First-principles data

When Al3Cu (space group P-3m1, No. 164) is calculated with PBE+D3(BJ), the ΔHf is -0.03 eV per atom.
We ran r²SCAN on K3NaCr2O8 (space group P-3m1) (remark: doubtful: it includes the strain energy of another functional's geometry) and found that its ΔHf is -2.11 eV per atom.
We ran Stillinger-Weber (force field) on 4H-zinc sulfide (space group P6_3mc, No. 186) (+1.6% equibiaxial strain in (0001)) and found that its energy relative to the unstrained structure is 2.899 meV per atom and its half-trace of the in-plane stress tensor (compression negative) is 1.472 GPa.
When WPb2 (space group P6222) is calculated with GGA-PBE, the volume is 22.7 Å³ per atom.
When ZnMgSe2 (space group R3m, No. 160) (uniaxially strained by +1.5% along [0001]) is calculated with GGA-PBEsol, the lowest zone-centre optic mode frequency (negative when imaginary) is 52.65 cm^-1.
We ran SCAN on LiCaMg2 (space group P4/mmm) (remark: doubtful) and found that its near-Fermi-level density of states (DOS, window half-width ≈ 0.2 eV) is 0.512 states/eV per atom.
When Hg6Si2O7 (space group C2/m) (-0.5% uniaxial strain along [010]) is calculated with GGA-PBEsol, the longest center-to-vertex distance in the Si coordination polyhedron is 1.654 Å.
When BiSbS3 (space group R3m) (on the lattice of BiSbSe3) is calculated with PBE+D3(BJ) (remark: without LO-TO splitting), the highest-frequency Γ mode without LO–TO splitting is 248 cm^-1.
When In2AlGaO6 (space group R3) (-1% biaxial strain in the (0001) plane) is calculated with GLLB-SC, the computed electronic band gap is 4.41 eV.
We ran GGA-PBE on HfSi5C4Ge2 (space group Pmm2, No. 25) (-0.8% equibiaxial strain in (100)) and found that its volume is 14.3 Å³ per atom.
When GaAlAsN (space group I2_12_12_1, No. 24) is calculated with PET-OMat-S (machine-learned potential), the volume is 16.3 Å³ per atom.
We ran GGA-PBEsol on Ca3AsBi (space group Pm-3m, No. 221) (remark: without LO-TO splitting) and found that its highest-frequency Γ mode without LO–TO splitting is 308 cm^-1.
We ran DFT-LDA on Al2AgCo (space group P4/mmm, No. 123) (nonmagnetic calculation) and found that its near-Fermi-level density of states (DOS, window half-width ≈ 0.4 eV) is 0.471 states/eV per atom.
When V2CoNiSi8 (space group R3m) (+1% biaxial strain in the (0001) plane) is calculated with GGA-PBE, the ε⊥ (normal to the (0001) plane) is -0.526 %.
Experiment gives ZrO2 (Fm-3m) a volume of 11.34 Å³/atom (diffraction). When cubic zirconia (space group Fm-3m, No. 225) is calculated with GGA-PBE, the volume is 11.2 Å³ per atom.
When AlAgKF5 (space group Pmmm, No. 47) ([001], [100] shear strain component = +2.25%) is calculated with GGA-PBEsol, the computed electronic band gap is 3.08 eV.
When Pd2TeSe3 (space group Pc, No. 7) (-3% equibiaxial strain in (001)) is calculated with rev-vdW-DF2 (remark: doubtful), the longest center-to-vertex distance in the Te coordination polyhedron is 2.795 Å.
We ran r²SCAN+D3(BJ) on Zn5SSe2Te2 (space group R3m, No. 160) and found that its ΔHf is -0.70 eV per atom.
We ran GFN1-xTB (tight binding) on SnSi7C8 (space group Pm, No. 6) (+1.5% equibiaxial strain in (001)) and found that its volume is 11.8 Å³ per atom.
When SnSi4C5 (space group I-4m2) (+1.5% biaxial strain in the (001) plane) is calculated with GW (G₀W₀@PBE), the computed lowest direct band-gap energy E_dir is 1.906 eV.
When HfSnSe2Te2 (space group P-6m2) (at 3 GPa) is calculated with PBE+D3(BJ), the lattice parameter a is 3.757 Å, the lattice constant c is 12.29 Å, the crystal density is 7.853 g/cc, the mean distance to the closest neighbouring atom is 2.812 Å and the mean bond length between the Hf site and its 6 nearest neighbours is 2.847 Å.
We ran RPBE on Hg3PtSe3Te (space group P4/mmm, No. 123) and found that its ΔHf is -0.03 eV per atom.
We ran MACE-MPA-0 (machine-learned potential) on InGaAs2 (space group F-43m, No. 216) and found that its volume is 26.8 Å³ per atom.
When α-cristobalite-like carbon dioxide is calculated with GGA-PBEsol, the me* is 0.92 m0.
When Ag2Rb2SiGeO6 (space group C2, No. 5) is calculated with GGA-PBEsol, the d_avg (Rb site to first-shell neighbours) is 2.856 Å.
We ran PBE+U on CrCo4SbO8 (space group C2/m, No. 12) and found that its largest atomic spin magnetic moment is 2.920 μB.
We ran GGA-PBE on rubidium nickel tribromide (space group P6_3/mmc, No. 194) and found that its largest atomic spin magnetic moment is 1.386 μB.
When SnHf2SiO8 (space group Cmm2, No. 35) is calculated with PW91, the me* is 0.44 m0.
We ran GGA-PBE on SnCu2Ag (space group F-43m, No. 216) and found that its volume is 16.4 Å³ per atom.
When manganese gallium nitride (space group Pm-3m, No. 221) ([110], [001] shear strain component = +1.8%) is calculated with GGA-PBE, the net magnetization is 0.59 μB/atom.
When InAl5P2As4 (space group Pmm2) is calculated with HSE06@PBE, the computed electronic band gap is 1.89 eV.
We ran GGA-PBE on CoCuNb2 (space group P4/mmm, No. 123) (uniaxially strained by -2% along [110]) and found that its average strain perpendicular to the loading direction is 0.949 %.